Calculated properties

We ran PET-MAD-S 1.6 (machine-learned potential) on Ca3Cu2 (P-3m1, trigonal) and found that its elastic constant C44 is 21.65 GPa, its Poisson's ratio (Hill average) is 0.330, its longitudinal speed of sound in a polycrystal is 4.141 km/s, its transverse speed of sound in a polycrystal is 2.087 km/s and its elastic Debye temperature is 233.5 K. When Pb2Ge2STe3 (R3m) (+3.6% biaxial strain in the (0001) plane, other dimensions held) is calculated with r²SCAN (remark: without LO-TO splitting), the top optical phonon is 188 cm-1. When K2Na2SnO4 (C2/m) is calculated with HSE, the energy of formation is -1.43 eV/atom. When BeHg2Zn2Se5 (I-4m2) is calculated with HSE, the calculated band gap is 1.35 eV. When CdHgZn3Te5 (R3m, rhombohedral) is calculated with r²SCAN, the mean electron mass is 0.08 m_e. We ran MS-B86bl on BaAu2 (P6/mmm) and found that its volume is 28.7 Å³/atom. Experimentally, it has a volume of 27.44 Å³/atom (diffraction). When BeInAlSe4 (I-4) is calculated with DD-r²SCANH, the calculated band gap is 2.99 eV. We ran rev-vdW-DF2 on Nb3Te2 (I4/mmm, tetragonal) ((001) plane strained biaxially by +2%) (remark: doubtful) and found that its energy relative to the unstrained cell is 14.04 meV/atom. We ran HSE06+D3(BJ) on GeSbSe3 (R-3) (on the lattice of SiSbSe3) and found that its calculated smallest direct gap is 0.433 eV. When stannite Cu2HgGeS4 (I-42m) (-1% biaxial strain in the (110) plane) is calculated with GAM, the energy relative to the unstrained cell is 1.661 meV/atom and the mean in-plane stress, positive in tension is -1.105 GPa. We ran r²SCAN+D3(BJ)-ATM on Ca2PtO4 (Cmmm, orthorhombic) and found that its volume is 14.3 Å³/atom. When lutetium monosilicide (LuSi) (Cmcm, orthorhombic) (cell parameters taken from HfSi) is calculated with optB88-vdW, the calculated band gap is 0.00 eV. In experiments on unstrained LuSi (Cmcm), the band gap is 0 eV (metallic, no gap).